DFT results

Na<sub>3</sub>Ca<sub>2</sub>TaO<sub>6</sub> (#70) was studied in DFT-r2SCAN, where its average volume per atom equals 13 A^3/atom. Experiment gives it a volume of 12.81 Å³/atom (298 K, diffraction).

Within SevenNet-l3i5 (machine-learned potential), Na6H2ClF3 (Cm) is found to have an average volume per atom of 15 A^3/atom.